Compound & Space group & System & Method & Remark & Maximum zone-center phonon frequency (no LO-TO splitting) [cm⁻¹] & lab value \\
\hline
Sn4AuIn4Ag & C2 & - & PET-OMat-S (machine-learned potential) & without LO-TO splitting & 138 & - \\
Al3PAs2 & Cmc2_1 & +3% uniaxial deformation along [010], cell otherwise fixed & PBEsol & without LO-TO splitting & 400 & - \\
zinc-blende BP & F-43m & - & PBE & without LO-TO splitting & 800 & highest zone-centre phonon = 794 cm⁻¹ (zinc blende, 300 K, Raman scattering) \\
rock-salt CsH & Fm-3m & - & LDA & without LO-TO splitting & 451 & - \\
Sc4GaN5 & R-3m & - & PBE & without LO-TO splitting & 647 & - \\
SnV3Nb3Ge & Pmm2 & - & PET-OMat-S (machine-learned potential) & without LO-TO splitting & 249 & - \\
RhRe & P4/mmm & - & PET-OMAD-S (machine-learned potential) & without LO-TO splitting & 139 & - \\
WS2 & - & sheet, +0.75% biaxial strain in its plane & MACE-MPA-0 (machine-learned potential) & without LO-TO splitting & 417 & - \\
Al8As7Sb & Pm & (001)-plane biaxial strain: +2% & PBEsol & without LO-TO splitting & 359 & - \\
α-B & R-3m & -1.5% uniaxial strain along [1-100] & PBEsol & without LO-TO splitting & 1189 & - \\
AgCuAl & P3m1 & - & MACE-MPA-0 (machine-learned potential) & without LO-TO splitting & 257 & - \\
IrAl2 & P4/mmm & +1% uniaxial strain along [110] & MACE-MPA-0 (machine-learned potential) & without LO-TO splitting & 361 & - \\
Ru2CeSi2 & I4/mmm & (001)-plane biaxial strain: -1% & r²SCAN & without LO-TO splitting & 403 & - \\
1T-HfSe2 & - & - & optB88-vdW & without LO-TO splitting & 220 & - \\
Zr3HfO8 & P-42m & (110)-plane biaxial strain: -2% & PBEsol & without LO-TO splitting & 719 & - \\
rutile ZnF2 & - & strained +2.25% in shear between [001] and [100] & PBE & without LO-TO splitting & 480 & unstrained ZnF2 (rutile, P42/mnm): highest zone-centre phonon = 522 cm⁻¹ (single crystal, B2g mode) \\
TaScBa2O6 & P4/mmm & - & MACE-MPA-0 (machine-learned potential) & without LO-TO splitting & 732 & - \\
KF & Fm-3m & +2.4% biaxial strain in the (001) plane & r²SCAN & without LO-TO splitting & 214 & unstrained KF (Fm-3m): highest zone-centre phonon = 185.8 cm⁻¹ \\
2H-SiC & - & - & LDA & without LO-TO splitting & 847 & SiC (3-layer polytype, F-43m): highest zone-centre phonon = 795 cm⁻¹ (Raman) \\
NiAs-type CuSn & - & - & LDA & without LO-TO splitting & 251 & - \\
t-HfO2 & - & (001)-plane biaxial strain: +1.5% & PBE & without LO-TO splitting & 628 & unstrained HfO2 (P21/c): highest zone-centre phonon = 773 cm⁻¹ (Raman scattering) \\
wurtzite CdTe & - & - & PBEsol & without LO-TO splitting & 145 & CdTe (F-43m): highest zone-centre phonon = 141 cm⁻¹ (Raman scattering) \\
Mg3PbS2Se2 & Cmmm & - & AM05 & without LO-TO splitting & 292 & - \\
ScYAl2O6 & P-3m1 & - & PBE & without LO-TO splitting & 792 & - \\